DFT results

[TPSS] SrMg₂Au₂Al₂ (space group No. 166): volume per atom = 22.5 Å^3/atom
[SOGGA] TlUF₆ (space group No. 148): c44 = 4.46 GPa, highest spin magnetic moment among all atomic sites = 1.068 Bohr magnetons, ν_H = 0.289, longitudinal acoustic velocity (polycrystalline average) = 1.960 km/s, polycrystalline shear wave velocity = 1.068 km/s, θ_D from the mean sound velocity = 137.3 K
[hybrid DFT (HSE06)] CaPdPO6 (space group P312), -3.6% biaxial strain in the (0001) plane (remark: doubtful: the average over energy may be far from the value at the Fermi level itself, and can even change the other way): N(E) within ~0.2 eV of E_F = 0.455 states/eV per atom
[DFT (r2SCAN)] AgAlGeS₄ (space group No. 82), +2% uniaxial strain along [001], other dimensions held: hole effective mass (harmonic mean over directions) = 1.339 m₀, median of the energy distribution of optical transitions = 6.430 eV, strain energy E_s = 1.456 meV per atom, uniaxial tensile stress (negative in compression) = 1.060 GPa
[GFN1-xTB (tight binding)] rocksalt InN (space group No. 225), -2.4% biaxial strain in the (001) plane, other dimensions held: strain energy E_s = 17.65 meV per atom, direction-averaged in-plane stress σ_ip (positive for tension) = -9.128 GPa
[DFT (r2SCAN)] Fe₁₃Ge₃ (space group No. 221), +1.5% biaxial strain in the (001) plane: N(E) within ~0.4 eV of E_F = 0.628 states/eV per atom, spin polarisation near the Fermi level = -43.93 %, highest spin magnetic moment among all atomic sites = 2.890 Bohr magnetons
[DFT (r2SCAN)] In3Al2Sb5 (space group C2/m): N(E) within ~0.2 eV of E_F = 0.547 states/eV per atom
[hybrid DFT (HSE06)] Sr₃AsClBr₂ (space group No. 123), +1% biaxial strain in the (001) plane, other dimensions held: calculated band gap = 2.36 eV
[hybrid DFT (HSE06)] TaTi₂SiC₄ (space group No. 156), -4.5% biaxial strain in the (10-10) plane: calculated band gap = 0.00 eV
[hybrid DFT (HSE06)] Al5N3PAs (space group R3m), at 10 GPa: N(E) within ~0.2 eV of E_F = 0.100 states/eV per atom
[MACE-MPA-0+D3(BJ) (machine-learned potential)] AsAl₂CNO (space group No. 166): Hill-averaged shear modulus G_H = 69.15 GPa, isotropic Young's modulus in the Voigt–Reuss–Hill (VRH) scheme = 183.0 GPa, c11 = 266.3 GPa, c12 = 144.2 GPa, c13 = 108.0 GPa, c33 = 299.0 GPa
[DFT (LDA)] YSi2 (space group Fm-3m): N(E) within ~0.2 eV of E_F = 0.580 states/eV per atom, mean Fermi speed = 7.180 10⁵ m/s
[DFT-PBEsol] TaRhCoPt (space group No. 47), -0.5% uniaxial strain along [001]: total magnetic moment per atom = 0.17 μ_B/atom
[rMS-RPBEl] Er₂CuO₄ (space group No. 139): calculated band gap = 0.00 eV
[HSE06+D3(BJ)] C₃H₁₂InN (space group No. 160): m_e* = 1.46 m₀
[PBEsol+DMFT] MnFe3Te4 (space group P-42m): largest long-lived d-shell local moment in the paramagnetic state = 3.050 Bohr magnetons, instantaneous d-shell moment (maximum over sites) = 3.351 Bohr magnetons
[DFT-PBEsol] CaMnF₆ (space group No. 149): c44 = 39.57 GPa, highest spin magnetic moment among all atomic sites = 2.689 Bohr magnetons, magnetocrystalline anisotropy energy (MAE, easy axis positive) = -0.006 meV per atom, volumetric magnetocrystalline anisotropy K_mc (positive for easy axis, negative for easy plane) = -0.068 MJ/m³, ν_H = 0.311, longitudinal acoustic velocity (polycrystalline average) = 4.674 km/s
[N12] Mn3Sn2 (space group Pnma), +5.4% shear strain between [100] and [010]: N(E) within ~0.4 eV of E_F = 1.035 states/eV per atom, spin polarisation near the Fermi level = -1.24 %, highest spin magnetic moment among all atomic sites = 2.307 Bohr magnetons [measured: unstrained Mn3Sn2 (Pnma): ordered moment 3 μB (powder, for Mn, neutron diffraction at low temperature)]
[rVV10] Sn₃Se₄ (space group No. 14) (remark: without LO-TO splitting): top zone-centre optical mode = 163 cm-1
[DFT-PBEsol] MgZn4S3Se2 (space group I-4m2), on the lattice of CdZn4S3Se2: c13 = 51.51 GPa, c33 = 89.46 GPa, c44 = 34.62 GPa, ν_H = 0.312, longitudinal acoustic velocity (polycrystalline average) = 4.889 km/s, polycrystalline shear wave velocity = 2.553 km/s
[DFT (r2SCAN)] ZrGe (space group No. 62): N(E) within ~0.2 eV of E_F = 0.227 states/eV per atom
[r2SCAN+D3(BJ)] ScS₂ (space group No. 12): volume per atom = 19.3 Å^3/atom
[DSH] C₃H₆N₈ (space group No. 2): calculated band gap = 7.01 eV
[DFT-PBEsol] Ru₂MoCrN₄ (space group No. 187): N(E) within ~0.2 eV of E_F = 0.738 states/eV per atom, Hill-averaged shear modulus G_H = 94.57 GPa, isotropic Young's modulus in the Voigt–Reuss–Hill (VRH) scheme = 260.1 GPa, c11 = 548.4 GPa, c12 = 234.4 GPa, c13 = 223.3 GPa